Simulation summary

| crystal | space group | system | method | remark | result | measured |
|---|---|---|---|---|---|---|
| BiSb₃Se₃Te₃ | P1 | neutral Te monovacancy (V_Te) (next to 1 Bi and 2 Sb), 30-atom cell | HSE06@PBE | - | calculated max. energy gap near EF 0.271 eV; calculated E_gap (HOMO-LUMO) 0.271 eV | - |
| AuGaGeSe4 | I-4 | - | r²SCAN | - | calculated max. energy gap near EF 0.894 eV; calculated E_gap (HOMO-LUMO) 0.894 eV | - |
| InAlO3 | P63/mmc | neutral O vacancy (3-fold site), 30-atom cell | mBJ | doubtful | calculated max. energy gap near EF 2.348 eV | - |
| half-Heusler LiMgP | - | Se on the P site (Se_P), 1 in 16 | GGA-PBEsol | - | calculated max. energy gap near EF 1.292 eV; calculated E_gap (HOMO-LUMO) 0.000 eV | undoped LiMgP (cubic MgAgAs type (C1b, half-Heusler), F-43m): band gap = 2.3 eV (powder, 300 K, UV-Vis diffuse reflectance) |
| SnGeSe₂ | Pmn2₁ | Te on the Se site (Te_Se) (next to 3 Sn), 1 in 16 | r²SCAN | - | calculated max. energy gap near EF 0.598 eV; calculated E_gap (HOMO-LUMO) 0.598 eV | - |
| InGa₂AlO₆ (indium gallium aluminum oxide) | Cm | - | vdW-DF | - | calculated max. energy gap near EF 2.023 eV; calculated E_gap (HOMO-LUMO) 2.023 eV | - |
| LiPF₆ | R3̄ | Ge on the P site (Ge_P), under +3% of biaxial strain in the (0001) plane (on the ordered crystal's own axes), 1 in 4 | GGA-PBE | - | calculated max. energy gap near EF 6.718 eV; calculated E_gap (HOMO-LUMO) 0.000 eV | - |
| K₂MnV₂O₇ (potassium manganese vanadium oxide) | P4̄2₁m | Zr on the vanadium site (Zr_V), 1 in 4 | HSE | doubtful | calculated max. energy gap near EF 1.649 eV | - |
| Hf₂N₂ClBr | R3m | - | vdW-DF-C09 | - | calculated max. energy gap near EF 1.872 eV; calculated E_gap (HOMO-LUMO) 1.872 eV | - |
| Bi₂O₂S | P3̄m1 | - | GGA-PBEsol | - | calculated max. energy gap near EF 1.630 eV; calculated E_gap (HOMO-LUMO) 1.630 eV | - |
| Al₆P₅As | Pm | - | PBE0 | - | calculated max. energy gap near EF 2.789 eV; calculated E_gap (HOMO-LUMO) 2.789 eV | - |
| HfZrSi₂O₈ | Pm | neutral interstitial O (Oᵢ), 24-atom cell | HSE | - | calculated max. energy gap near EF 5.856 eV; calculated E_gap (HOMO-LUMO) 5.856 eV | - |